We ran PW91 on the ordered MnGa0.5Al0.5(110) surface [Pmmm] (thickness t = 13.0 Å) and found that its WF is 4.4 eV. We ran r2SCAN+SOC on the HfPdBi(110) surface [I4mm] (thickness t = 9.6 Å) and found that its WF is 4.0 eV. We ran PBE+D3(BJ) on a 2D form of NbMoSe4 [Pmma] (1-layer-thick film) and found that its WF is 5.4 eV. When the (100) surface of TaNbP2 [Imm2] (6.7 Å film) is calculated with r2SCAN, the WF is 4.8 eV. When the CuZnSe2(11-20) surface [R3m] (thickness t = 7.9 Å) is calculated with r2SCAN+D3(BJ), the WF is 5.8 eV. In the lab, K (bcc, Im-3m) shows a work function of 2.3 eV (polycrystal, photoelectric). We ran WC on the (001) surface of K [Im-3m] (15.6 Å film) and found that its WF is 2.2 eV. When Cl substituting for Te (6-fold site) in a sheet of GeIn2Te4 (25% Cl) is calculated with MS2 (remark: doubtful), the WF is 4.4 eV. We ran PBEsol on the β-SbO2(001) surface (thickness t = 3.9 Å) and found that its WF is 6.1 eV. We ran r2SCAN+rVV10 on the (010) facet of modderite (CoAs) (thickness t = 7.0 Å) (remark: doubtful) and found that its WF is 5.0 eV. We ran r2SCAN on the NbAl5(10-10) surface [P6_322] (thickness t = 4.3 Å) and found that its WF is 4.2 eV. In experiments on SiCo (P213), the work function is 4.87 eV (polycrystal). When the B2 SiCo(110) surface (thickness t = 9.8 Å) is calculated with PBE, the WF is 4.8 eV. When the CuInO2(11-20) surface [P3m1] (thickness t = 5.1 Å) is calculated with r2SCAN+SOC, the WF is 4.7 eV. We ran PBEsol on the (11-20) surface of TaNbC2 [P-6m2] (5.5 Å film) (remark: doubtful) and found that its WF is 4.0 eV. When a 2D form of Nb5S8 [C2/m] (2 monolayers) is calculated with PBE+D3(BJ), the WF is 6.0 eV. We ran PBEsol on the CeNi2Ge2(100) surface [I4/mmm] (thickness t = 8.2 Å) and found that its WF is 4.0 eV. We ran PBE on the CoCu3(111) surface [Pm-3m] (thickness t = 4.1 Å) and found that its WF is 4.8 eV. We ran PBE+D3(BJ) on a sheet of MoSeTe [R3m] (4 layers) (remark: doubtful) and found that its WF is 5.3 eV. When the (110) surface of SrZn2N2 [P2/m] (7.6 Å film) is calculated with vdW-DF (remark: doubtful), the WF is 2.8 eV. When the (010) surface of HfTa2ZrNbC5 [Imm2] (9.0 Å film) is calculated with PBEsol, the WF is 3.6 eV. When the MgAl2(10-11) surface [P-3m1] (thickness t = 5.1 Å) is calculated with BLYP, the WF is 3.1 eV. We ran PBE on the (001) surface of HfWO4 [P21] (15.6 Å film) and found that its WF is 2.7 eV. Measurements on C (P63/mmc) find a work function of 4.8 eV (film, 7 layers, Kelvin probe force microscopy in ultra-high vacuum). When a 2D form of graphite (C) [P6_3/mmc] (1-layer-thick film) is calculated with revTPSS (remark: doubtful), the WF is 4.2 eV. In the lab, PdSe2 (puckered pentagonal layered, Pbca) shows a work function of 4.88 eV (film, 20 layers, Kelvin probe force microscopy). We ran optB86b-vdW on the pyrite-type PdSe2(001) surface (thickness t = 12.5 Å) and found that its WF is 5.1 eV. In experiments on the (001) surface of Al (Fm-3m), the work function is 4.41 eV (fcc, (001) face). When the fcc Al(001) surface (thickness t = 8.0 Å) is calculated with PBEsol, the WF is 4.1 eV.